monoclinic AgH4C2N3O2 [P2_1/c] | HSE06+D3(BJ) | calculated VBM–CBM gap 3.8 eV
orthorhombic Se [Cmme], at 4.5 GPa | optB88-vdW | calculated VBM–CBM gap 0.0 eV [expt.: Se (gray, helical chains, P3121) at ambient pressure: band gap 1.84 eV]
trigonal BaCuAlF6 [P312], at 1.5 GPa | evGW0@r2SCAN | calculated VBM–CBM gap 5.1 eV
orthorhombic Ti3ZrNb2GeSi2 [Amm2] | HSE03 | calculated VBM–CBM gap 0.0 eV
monoclinic InSbTe2 [C2/m] | WC | calculated VBM–CBM gap 0.2 eV
orthorhombic RbLi2BrCl2 [Immm], +0.8% uniaxial strain along [010] | r2SCAN+rVV10 | calculated VBM–CBM gap 5.6 eV
tetragonal FeAgO4 [I-4], +1.6% biaxial strain in the (100) plane | PBEsol | calculated VBM–CBM gap 0.0 eV
monoclinic In2Ga4Te3S3 [Cm] | HSE06+D3(BJ) | calculated VBM–CBM gap 1.9 eV
orthorhombic PtPd7 [Cmmm], +3% uniaxial strain along [001] | v2-sregTM | calculated VBM–CBM gap 0.0 eV
tetragonal CaTiIrAl [P4/nmm], -1% biaxial strain in the (110) plane | HSE06 | calculated VBM–CBM gap 0.0 eV
cubic Ti4IrRh3As4 [P-43m] | HSE06 | calculated VBM–CBM gap 1.7 eV
triclinic C16H4F6P2Se2 [P-1], at 1.5 GPa | LDA | calculated VBM–CBM gap 1.2 eV
tetragonal Nb3Cr5C4 [P4mm], spins ferromagnetic | LDA | calculated VBM–CBM gap 0.0 eV
tetragonal Ta4Nb3W [P4/mmm], +1.6% uniaxial strain along [100] | PBEsol | calculated VBM–CBM gap 0.0 eV
monoclinic BaBiO3 [C2/m], +3.6% shear strain between [010] and [100] | r²SCAN | calculated VBM–CBM gap 0.3 eV
rhombohedral Pt3Mn4 [R3], at 5 GPa | HSE06 (remark: not the ground state) | calculated VBM–CBM gap 0.0 eV
rhombohedral OsTlBr6 [R-3m], on the lattice of OsTlCl6 | HSE06 | calculated VBM–CBM gap 1.0 eV
orthorhombic Sr2CaCl6 [Immm] | r2SCAN0 | calculated VBM–CBM gap 7.6 eV
tetragonal Mn3Ni [I4/mmm], at 2 GPa | PBEsol+DMFT | calculated VBM–CBM gap 0.0 eV
InSbSnTe4, 2D slab | WC | calculated VBM–CBM gap 0.3 eV
MgTa2O6 [P42/mnm], -1.5% uniaxial strain along [110] | HSE06 | calculated VBM–CBM gap 4.5 eV [expt.: unstrained MgTa2O6 (P42/mnm): band gap 4.28 eV (absorption edge in optical transmission)]
Fe6Ga2N [P4/mmm], +0.8% biaxial strain in the (001) plane | PBEsol | calculated VBM–CBM gap 0.0 eV
Rb2KAg3Sb2 [R-3m], -1% biaxial strain in the (10-10) plane | evGW@r2SCAN | calculated VBM–CBM gap 2.0 eV
monoclinic Ag2SiSe3 [Cc] | HSE06 | calculated VBM–CBM gap 2.0 eV